According to HISS, the (010) surface of Ag2Al in P21/m (8.9 Å film) (remark: doubtful: it includes the strain energy of another functional's geometry) has a specific surface energy of 1.03 J/m2.

According to hybrid DFT (HSE06), a substitutional bismuth impurity at the mercury site in mercury telluride (HgTe) in #154 (1 in 12) has a calculated HOMO-LUMO energy gap ΔE_HL of 0.000 eV.

According to DFT (LDA), a (11-20)-oriented surface of silver indium selenide (AgInSe2) in #156 (4.3 Å film) has a conduction band minimum below the vacuum level of 4.18 eV.

According to hybrid DFT (HSE06), BiHg4Ba4K4Sb3 in #215 has an orientationally averaged effective hole mass (harmonic average) of 0.309 m_0 and a mixing enthalpy with respect to F-43m KBaHgBi and F-43m KBaHgSb of 0.119 meV per atom.

At the DFT (r2SCAN) level, a (010)-oriented surface of magnesium cadmium zinc sulfide (Mg2Cd2ZnS5) in #8 (4.0 Å film) shows a calculated minimum direct band gap of 3.258 eV.

At the PET-OMat-S (machine-learned potential) level, a substitutional zinc impurity at the mercury site in HgGeF6 in #148 (1 in 4) shows a ΔE_sub of -2.45 eV.

At the rSCAN level, TlLaSeTe(11-20) surface in #160 (4.5 Å film) shows a conduction band minimum below the vacuum level of 2.75 eV.

According to hybrid DFT (HSE06), strontium magnesium nitride (Sr6Mg2N) in #225 has a DOS within ~0.4 eV of E_F of 0.783 states/eV per atom.

According to SevenNet-0 (machine-learned potential), ZrAuIn intermetallic in #194 has a bulk modulus K of 101 GPa.

According to hybrid DFT (HSE06), beryllium oxide (BeO) in #176 has a calculated widest DOS gap near the Fermi level E_F of 8.360 eV and a calculated HOMO-LUMO energy gap ΔE_HL of 8.360 eV. In the lab, BeO (P63mc) shows a band gap of 10.5 eV.

At the hybrid DFT (HSE06) level, a substitutional bismuth impurity at the tin site in Ba4CaAl5Sn intermetallic in #187 (1 in 4) (remark: doubtful) shows a ΔE_sub of -0.71 eV.

At the DFT (LDA) level, calcium yttrium silver sulfide (CaYAgS3) in #11 shows an orientationally averaged effective hole mass (harmonic average) of 0.486 m_0.

According to r2SCAN+rVV10, a substitutional lead impurity at the tantalum site (site 2 of 2) in 6R-TaS2 (1 in 8) has a cell length a of 3.422 angstrom, an average distance from the dopant site to its 6 nearest neighbors of 2.725 angstrom and a relative change in volume per atom of 4.879 %.

At the r2SCAN+rVV10 level, LaPSe(110) surface in #62 (10.3 Å film) shows a specific surface energy of 0.89 J/m2.

At the revTPSS level, a neutral native francium interstitial in francium tungsten fluoride (Fr2WF6) in #225 (36-atom cell, from the pure elements) (remark: doubtful: it includes the strain energy of another functional's geometry) shows an E_f of 0.48 eV.

According to hybrid DFT (HSE06), Zn2Mg6Se5STe2 in #42 has a calculated band-gap energy of 2.47 eV.

According to HLE17, In2PAs(010) surface in #26 (14.6 Å film) has a conduction band minimum below the vacuum level of 5.16 eV.

At the HSE12s level, ZrRhGa intermetallic in #189 shows a calculated band-gap energy of 0.00 eV.

At the BLYP level, the (100) surface of HfCrSi in Pnma (13.3 Å film) shows a work function φ of 3.10 eV.

According to rigid-ion Morse (force field), post-perovskite MgGeO3 in Cmcm has a volume per atom of 9.4 Å3/atom. Experimentally, MgGeO3 (C2/c) has a volume of 10.88 Å³/atom (293 K, diffraction).

At the DFT (r2SCAN) level, Ir7SbSi10 in #1 (far pair) shows a shortest Sb–Sb distance of 4.272 angstrom.

According to SevenNet-0 (machine-learned potential), a substitutional sulfur impurity at the chlorine site (2-fold site) in H8CdCuO4Cl4 in #2 (1 in 12) has a ΔE_sub of 1.78 eV.

At the DFT (r2SCAN) level, a (110)-oriented surface of IrCoCuAl intermetallic in #216 (8.2 Å film) shows a specific surface energy of 1.90 J/m2.

At the hybrid DFT (HSE06) level, a film, in (110) orientation, of ZrPd2In intermetallic (about 9 Å thick) shows a work function φ of 3.88 eV.